Calculated properties

[r2SCAN] LaSi2Ge2 [P-3m1, no. 164]: lowest optical phonon at the zone centre (negative if imaginary) = 93.89 cm⁻¹
[HSE06@PBE] AlBN2 [P-4m2, no. 115], +2% biaxial (110) strain at constant perpendicular cell length: calculated band gap = 4.42 eV
[PBE] wurtzite AlN, (0001) in-plane biaxial strain of -1%: electron effective mass = 0.30 electron masses
[PBEsol] AlB2-type ZrB2 [P6/mmm, no. 191]: resistivity times mean free path, ρλ (in the basal plane) = 21.95 10⁻¹⁶ Ω m², resistivity times mean free path, ρλ (along c) = 24.34 10⁻¹⁶ Ω m², Poisson's ratio (Hill average) = 0.134, longitudinal speed of sound in a polycrystal = 9.628 km/s, transverse speed of sound in a polycrystal = 6.261 km/s, elastic Debye temperature = 946.4 K; vs measured: Poisson's ratio 0.11 (polycrystal), Debye temperature 585 K (calorimetric, low temperature, acoustic modes only convention, low-temperature heat capacity)
[RPBE] rock-salt MgS [Fm-3m], +1% biaxial strain in the (001) plane: electron effective mass = 0.36 electron masses
[AM05] alpha-Ti [P63/mmc, no. 194]: density of states within about 0.2 eV of the Fermi level = 1.081 states/eV per atom, mean Fermi velocity = 2.725 10⁵ m/s, Drude plasma energy (mean over directions) = 3.922 eV, Drude plasma energy (in the basal plane) = 3.881 eV, Drude plasma energy (along c) = 4.005 eV, resistivity times mean free path, ρλ (mean over directions) = 11.40 10⁻¹⁶ Ω m²; vs measured: plasma energy 2.52 eV (Drude fit by eye to infrared optical constants)
[r2SCAN] fcc Pt, (001) in-plane biaxial strain of -3%: volume = 15.0 Å³ per atom; vs measured: unstrained Pt (Fm-3m): volume 15.09 Å³/atom (diffraction)
[PBE] NbWC2 [Pmm2, no. 25], with the lattice vectors of WVC2: density of states within about 0.2 eV of the Fermi level = 0.525 states/eV per atom, mean Fermi velocity = 4.161 10⁵ m/s